crystal; symmetry; system; functional; volume per atom [A^3/atom]; experiment
In6Al3GaP10; Pm; -1.5% biaxial strain in the (100) plane; DFT (PBEsol); 22.8; -
CdI2-type hafnium(IV) selenide; -; +1.5% strain applied along the [1-100] axis; r2SCAN+D3(BJ); 25.3; -
A15 Zr3Sn; -; -; hybrid DFT (HSE06); 22.2; volume = 22.31 Å³/atom (diffraction)
CaPbC2O6; R-3; -; TM; 13.4; -